crystal, space group, case, method, computed minimum direct energy gap [eV], expt.
AlBN2, "P3m1, no. 156", -4.5% biaxial strain in the (0001) plane, HSE06@PBE, 5.669, -
ZrSi2N4, "I-42d, no. 122", on the lattice of GeSi2N4, PBEsol, 2.502, -
CdZn3S4, "P3m1, no. 156", +1.5% biaxial strain in the (0001) plane, PBE0@PBE, 3.309, "Cd0.25Zn0.75S (alloy, P63mc): band gap = 3.2 eV (film, optical absorption)"
LiNb2AgO6, R32, -1% uniaxial strain along [0001], HSE06@PBE, 3.407, -